CsCuVN₂ [P4̄m2, tetragonal], using the RbCuVN₂ cell parameters
functional: LDA
remark: doubtful
maximum spin magnetic moment on a single atom: 0.295 Bohr magnetons

3R-MoSe₂, +1.5% biaxial strain in (0001), no Poisson relaxation
functional: PBE+D3(BJ)
lowest optical-branch frequency at the BZ center (negative for an imaginary mode): 165.9 cm^-1

MgCu2SnTe4 [I-4]
functional: PBE
lattice parameter a: 6.269 Å
c-axis length: 12.54 Å
crystal density: 5.258 g/cm3
nearest-neighbor distance averaged over all atoms: 2.659 Å

TiRuO₄ [P2₁/c, monoclinic], under biaxial strain of +2% in the (010) plane
functional: MACE-MPA-0 (machine-learned potential)
strain energy E_s: 9.525 meV/atom
mean in-plane stress σ_∥ (positive = tensile): 7.455 GPa

ordered PbS₀.₂Te₀.₈ [I4/mmm, tetragonal], ε_[100] = -1.5%, uniaxial
functional: GFN1-xTB (tight binding)
atomic volume: 28.6 A^3/atom

SnO₂ [P3₂21, trigonal]
functional: PBE
E_form: -1.33 eV/atom
measured: SnO2 (tetragonal, P42/mnm): formation enthalpy = -577.63 kJ/mol, or -1.9956 eV/atom (298 K)

HfZrO4 [Pc]
functional: PBE
atomic volume: 11.4 A^3/atom

InSc3O6 [R-3]
functional: MACE-MPA-0 (machine-learned potential)
G_H: 75.74 GPa
Hill Young's modulus E_H: 196.9 GPa
C11: 282.3 GPa
C12: 133.3 GPa
C13: 105.1 GPa
C33: 237.3 GPa

La₂YLuO₆ [P3m1, trigonal]
functional: PBEsol
m_e*: 1.03 m_0

Sn3SiGe4 [P3m1]
functional: PET-MAD-S 1.6 (machine-learned potential)
atomic volume: 27.1 A^3/atom

HFeO₂ [Pmn2₁, orthorhombic], under biaxial strain of +1.6% in the (001) plane
functional: PBEsol
remark: doubtful
minimum distance from H to its nearest neighbors: 1.066 Å
first-shell H bond distance (max.): 1.066 Å

SnGeSi₂O₈ [Immm, orthorhombic], +2% uniaxial deformation along [100], cell otherwise fixed
functional: LAK
m_e*: 0.31 m_0

PbSiCl₆ [P312, trigonal]
functional: MACE-MPA-0+D3(BJ) (machine-learned potential)
lowest optical-branch frequency at the BZ center (negative for an imaginary mode): -38.81 cm^-1

VMo₂Si₆ [Fmmm, orthorhombic], under biaxial strain of +3% in the (100) plane
functional: WC
near-Fermi-level density of states (DOS, window half-width ≈ 0.2 eV): 0.363 states/eV per atom

Ni [Fm-3m]
functional: PBE
near-Fermi-level density of states (DOS, window half-width ≈ 0.2 eV): 1.626 states/eV per atom
average Fermi velocity: 2.919 10⁵ m/s
near-E_F spin polarization: -78.95 %
G_H: 95.84 GPa
Hill Young's modulus E_H: 247.5 GPa
C11: 277.9 GPa
measured: shear modulus = 76 GPa (electroformed), Young's modulus = 200 GPa (annealed), C11 = 250 GPa (298 K)

Pb₂Ge₅C [P3m1, trigonal]
functional: PBE
atomic volume: 25.5 A^3/atom

ordered PbS₀.₈Se₀.₂ [Immm, orthorhombic]
functional: LDA
E_form: -0.59 eV/atom

ReSTe, sheet
functional: PBEsol
remark: doubtful
E_vac − E_F: 3.85 eV

Ta₂VN₃ [P6̄, hexagonal]
functional: LDA
atomic volume: 10.3 A^3/atom

GaB₃P₄ [P4̄3m, cubic]
functional: PBEsol
crystal density: 3.476 g/cm3
nearest-neighbor distance averaged over all atoms: 2.042 Å
lattice parameter a: 4.762 Å
mean distance d_avg of the 4 nearest atoms from the B site: 2.017 Å

Y₃InN₄ [Cmmm, orthorhombic]
functional: PET-OMat-S+D3(BJ) (machine-learned potential)
atomic volume: 14.0 A^3/atom

WReSe4 [P21/m], at 6 GPa
functional: PBE+D3(BJ)
atomic volume: 18.5 A^3/atom

Sr₂HfPbO₆ [P4/mmm, tetragonal]
functional: PET-OMat-S (machine-learned potential)
C44: 56.35 GPa

ordered W₀.₇₅Mo₀.₂₅O₃ [I4mm, tetragonal], ε_[110] = -1.6%, uniaxial
functional: PBEsol
atomic volume: 13.9 A^3/atom

GaPO₄ [Pnma, orthorhombic]
functional: rSCAN
calculated band gap E_g: 4.58 eV
measured: GaPO4 (P3121): band gap = 7.1 eV

ordered PtS₁.₅Se₀.₅, 2D sheet
functional: rSCAN
calculated band gap E_g: 1.77 eV

HgS [P6₃mc, hexagonal]
functional: PET-OMat-S+D3(BJ) (machine-learned potential)
atomic volume: 26.0 A^3/atom
measured: HgS (F-43m): volume = 25.05 Å³/atom (diffraction)

NaB₂VO₆ [Pmn2₁, orthorhombic]
functional: PBE+U
E_form: -2.58 eV/atom

PtSnS [P213], +2.25% shear strain between [110] and [001]
functional: LDA
calculated band gap E_g: 0.58 eV

SrMnCO2 [Pmmm], +1% uniaxial strain along [100]
functional: r²SCAN
total magnetic moment per atom: 0.00 μB per atom

CuPt-ordered In₀.₅Ga₀.₅Sb
functional: RPBE
atomic volume: 34.5 A^3/atom

WMo3O12 [Pm], +4.5% biaxial strain in the (001) plane
functional: rev-vdW-DF2
m_e*: 1.69 m_0